DFT results

PET-OMAD-S (machine-learned potential) gives NaLiTe (P4/nmm) a mean atomic volume of 24.4 Å3/atom. As measured, NaLiTe (Pnma) has a volume of 25.07 Å³/atom (diffraction). HISS predicts that Hf2TaN (Cmmm) (on the lattice of Hf2ZrN) has a calculated E_gap of 0.00 eV. r2SCAN meta-GGA gives Al2LaPtGa (I4mm) a c-axis resistivity–mean free path product of 21.50 10⁻¹⁶ Ω m². DFT (PBEsol) gives MgPtO3 (R3c) a c33 of 251.2 GPa, a c44 of 128.0 GPa, a ν_VRH of 0.304, a longitudinal wave velocity of the polycrystalline aggregate of 6.086 km s⁻¹, a transverse acoustic velocity v_T in polycrystalline form of 3.229 km s⁻¹ and an elastic Debye temperature θ_D of 491.0 K. r2SCAN meta-GGA predicts that Hf3TaCN3 (P3m1) has an enthalpy of formation of -1.47 eV/atom. PBEsol0 gives m-zirconia a calculated E_gap of 5.90 eV. Measurements on it find a band gap of 5.5 eV. HSE06+BSE predicts that SiO2 (silica) (Cc) (+0.8% biaxial strain in the (010) plane) has an exciton binding energy (lowest direct state) of 1.312 eV and a BSE refractive index at 589 nm of 1.534. As measured, unstrained SiO2 (tridymite, Cc) has a refractive index of 1.47 (at 589 nm, average over directions). As measured, unstrained SiO2 (α-quartz, P3121) has an exciton binding energy of 0.6 eV (single crystal, approximate, absorption edge minus first exciton peak). PET-OMAD-S (machine-learned potential) predicts that ZnHfN2 (I41/amd) (remark: without LO-TO splitting) has a highest-frequency Γ mode without LO–TO splitting of 557 cm-1.